Simulation summary

With HSE06, we obtain for MoNi$_3$ (P6$_3$/mmc, No. 194) a N(E) within ~0.2 eV of E$_F$ of 0.651 states/eV per atom, a Hill-averaged shear modulus G$_H$ of 96.30 GPa, a polycrystalline Young's modulus (Hill) of 256.0 GPa, an elastic modulus C$_{11}$ of 398.8 GPa, an elastic modulus C$_{12}$ of 221.2 GPa and an elastic modulus C$_{13}$ of 139.7 GPa.

Calculations on LiAl$_3$ (Cmmm, No. 65) with r²SCAN yield a N(E) within ~0.2 eV of E$_F$ of 0.364 states/eV per atom, a Fermi velocity averaged over the Fermi surface of 11.31 10⁵ m/s, a direction-averaged ω$_p$ of 9.784 eV and a direction-averaged resistivity scaling figure of merit (ρ$_{0λ}$) of 6.768 10⁻¹⁶ Ω m².

With LDA, we obtain for Ba5Mg (P4/mmm) a N(E) within ~0.2 eV of E$_F$ of 1.656 states/eV per atom.

With r2SCAN+SOC, we obtain for Nb$_3$Mo$_5$ (Cmmm, No. 65) a N(E) within ~0.2 eV of E$_F$ of 0.524 states/eV per atom.

Calculations on LiGa$_2$Ge (P4/mmm, No. 123) with rVV10 yield a N(E) within ~0.2 eV of E$_F$ of 0.301 states/eV per atom.

With PBEsol, we obtain for TiGaSi (Cmcm) (-1.2% biaxial strain in the (001) plane) a N(E) within ~0.2 eV of E$_F$ of 0.504 states/eV per atom, a strain energy of 3.084 meV/atom and an average in-plane normal stress (+ tensile, − compressive) of -2.990 GPa.

With r2SCAN+rVV10+SOC, we obtain for TiReSSe$_3$ (P3m1, No. 156) a N(E) within ~0.2 eV of E$_F$ of 0.474 states/eV per atom, a largest on-site spin moment of 0.867 μ_B and a largest magnitude of the atomic orbital moment μ$_L$ of 0.228 μ_B.

With optB88-vdW, we obtain for WMnFeAl (F$\bar{4}$3m, No. 216) a N(E) within ~0.2 eV of E$_F$ of 0.217 states/eV per atom and a Fermi velocity averaged over the Fermi surface of 2.189 10⁵ m/s.

Calculations on rhombohedral LaFeO3 (R-3c) (-1.2% biaxial strain in the (0001) plane) with PBEsol+SOC yield a N(E) within ~0.2 eV of E$_F$ of 0.643 states/eV per atom, a largest on-site spin moment of 2.969 μ_B and a largest magnitude of the atomic orbital moment μ$_L$ of 0.068 μ_B. In experiments on unstrained LaFeO3 (orthorhombic perovskite, Pnma), the ordered moment is 4.6 μB (for Fe).

Calculations on Cu$_2$In$_3$ (P$\bar{3}$m1, No. 164) with BEEF-vdW yield a N(E) within ~0.2 eV of E$_F$ of 0.376 states/eV per atom.

Calculations on ZrGe (P63/mmc) with LDA yield a N(E) within ~0.2 eV of E$_F$ of 0.399 states/eV per atom, a Fermi velocity averaged over the Fermi surface of 4.305 10⁵ m/s and an energy relative to the Fm$\bar{3}$m phase of 213.7 meV/atom.

Calculations on B19 MoPt with PBEsol yield a N(E) within ~0.2 eV of E$_F$ of 0.716 states/eV per atom, a Fermi velocity averaged over the Fermi surface of 3.766 10⁵ m/s, a Hill-averaged shear modulus G$_H$ of 156.5 GPa, a polycrystalline Young's modulus (Hill) of 401.3 GPa, a ν$_H$ of 0.282 and a longitudinal sound velocity v$_l$ (polycrystalline) of 5.633 km s⁻¹.

Calculations on BaCdCu$_2$P$_2$ (P$\bar{3}$m1, No. 164) with PBEsol yield a N(E) within ~0.2 eV of E$_F$ of 0.134 states/eV per atom, a Hill-averaged shear modulus G$_H$ of 33.43 GPa, a polycrystalline Young's modulus (Hill) of 88.52 GPa, an elastic modulus C$_{11}$ of 167.1 GPa, an elastic modulus C$_{12}$ of 55.74 GPa and an elastic modulus C$_{13}$ of 56.76 GPa.

With LDA+SOC, we obtain for Y2HfN3 (P-3m1) a N(E) within ~0.2 eV of E$_F$ of 0.187 states/eV per atom.

With SOGGA, we obtain for Cu$_4$Sb (I4/m, No. 87) a N(E) within ~0.2 eV of E$_F$ of 0.288 states/eV per atom.

Calculations on CoPdCu2N (P4/mmm) with SCAN+rVV10 (remark: doubtful) yield a N(E) within ~0.2 eV of E$_F$ of 0.634 states/eV per atom.

Calculations on HfRh$_2$Pt (P4/mmm, No. 123) with HSE12 yield a N(E) within ~0.2 eV of E$_F$ of 0.360 states/eV per atom and a Fermi velocity averaged over the Fermi surface of 6.885 10⁵ m/s.

With LDA, we obtain for VFeCoGa (F$\bar{4}$3m, No. 216) ((001)-plane biaxial strain: -0.8%) a N(E) within ~0.2 eV of E$_F$ of 1.034 states/eV per atom, a Fermi velocity averaged over the Fermi surface of 1.389 10⁵ m/s, a spin polarisation of the electronic states near the Fermi level of 51.86 % and a largest on-site spin moment of 0.460 μ_B.

Calculations on W2RuPt (I4/mmm) with LDA yield a N(E) within ~0.2 eV of E$_F$ of 0.450 states/eV per atom and a Fermi velocity averaged over the Fermi surface of 7.021 10⁵ m/s.

With r²SCAN, we obtain for YLaInSn (F$\bar{4}$3m, No. 216) a N(E) within ~0.2 eV of E$_F$ of 0.781 states/eV per atom, a Fermi velocity averaged over the Fermi surface of 4.293 10⁵ m/s, a direction-averaged ω$_p$ of 4.305 eV and a direction-averaged resistivity scaling figure of merit (ρ$_{0λ}$) of 18.00 10⁻¹⁶ Ω m².

Calculations on ordered ZrW$_{0.5}$Mo$_{0.5}$ (P4mm, No. 99) with r²SCAN yield a N(E) within ~0.2 eV of E$_F$ of 0.961 states/eV per atom, a direction-averaged ω$_p$ of 4.992 eV, a basal-plane Drude plasma energy ħω_p of 5.382 eV, a c-axis Drude plasma frequency of 4.103 eV, a direction-averaged resistivity scaling figure of merit (ρ$_{0λ}$) of 9.458 10⁻¹⁶ Ω m² and a ρλ figure of merit for basal-plane transport of 8.061 10⁻¹⁶ Ω m².

Calculations on TaZr$_2$S$_5$Se (P3m1, No. 156) (at the lattice parameters of TaMo$_2$S$_5$Se) with rVV10 yield a N(E) within ~0.2 eV of E$_F$ of 0.568 states/eV per atom.

Calculations on MoCu3 (Fm-3m) with PBEsol yield a N(E) within ~0.2 eV of E$_F$ of 0.760 states/eV per atom and a Fermi velocity averaged over the Fermi surface of 2.602 10⁵ m/s.

With MS-B86bl, we obtain for TiZrWN$_3$ (P$\bar{6}$, No. 174) a N(E) within ~0.2 eV of E$_F$ of 0.519 states/eV per atom.